How well do first-principles methods describe AuSe (C2/m)?

Formation energy: calculated: HSE06 hybrid DFT -0.129 eV/atom; DFT (PBE) -0.118 eV/atom; r²SCAN0 -0.158 eV/atom; PBE0 -0.132 eV/atom; DFT (PBEsol) -0.053 eV/atom; r²SCAN+D3 -0.098 eV/atom; DFT-LDA -0.041 eV/atom; SCAN -0.166 eV/atom; MACE-MPA-0 (a learned potential that was trained on PBE), at its own relaxed structure and not DFT's -0.115 eV/atom; MS2 -0.003 eV/atom; r²SCAN-L -0.122 eV/atom; vdW-DF-cx -0.029 eV/atom; OFR2 -0.094 eV/atom; r2SCAN meta-GGA -0.13 eV/atom | lab: -1.9 kcal/mol, or -0.0412 eV/atom (formation enthalpy, α, 298 K); -8.361 kJ/mol, or -0.04333 eV/atom (formation enthalpy, powder, 298.15 K, EMF of solid-state galvanic cells); -3.9 kJ/mol, or -0.02 eV/atom (formation enthalpy, β, 298 K); -7.9 kJ/mol, or -0.0409 eV/atom (formation enthalpy, monoclinic, 298 K)
Volume: calculated: r2SCAN meta-GGA 25.05 Å³/atom; HSE06 hybrid DFT 28.05 Å³/atom; revPBE+D3 21.33 Å³/atom; r²SCAN+D3 23.56 Å³/atom; PBE0 27.7 Å³/atom; DFT-LDA 21.01 Å³/atom; DFT (PBE) 28.3 Å³/atom; PET-MAD (a learned potential that was trained on r²SCAN), at its own relaxed structure and not DFT's 24.23 Å³/atom; DFT (PBEsol) 22.22 Å³/atom; AM05 24.88 Å³/atom; SCAN 24.72 Å³/atom; r²SCAN-L 25.61 Å³/atom; MACE-MPA-0 (a learned potential that was trained on PBE), at its own relaxed structure and not DFT's 26 Å³/atom; vdW-DF3-opt2 22.96 Å³/atom | lab: 23.02 Å³/atom (diffraction)
Band gap: calculated: vdW-DF-cx 0.00 eV; PBE0 1.56 eV; revTPSS 0.00 eV; HSE06 hybrid DFT 0.98 eV; DFT-LDA 0.00 eV; PBE+D3 0.00 eV; vdW-DF3-opt2 0.00 eV; r²SCAN0 1.40 eV; vdW-DF2 0.09 eV; HSE06 with spin-orbit coupling 0.47 eV; OFR2 0.00 eV; DFT (PBE) 0.37 eV; DFT (PBEsol) 0.00 eV; r2SCAN meta-GGA 0.19 eV | lab: 0.7 eV (β, bulk); 0.6 eV (α, bulk)